DFT-r2SCAN predicts that Ni₃Pd₂Mn₂ (C2/m) has a theoretical electronic band gap of 0.0 eV. SCAN gives LiAlSe2 (I-42d) (-2.4% uniaxial strain along [100]) a theoretical electronic band gap of 3.6 eV. When unstrained LiAlSe2 (Pna21) is measured, the band gap is 3.6 eV (powder, optical band gap).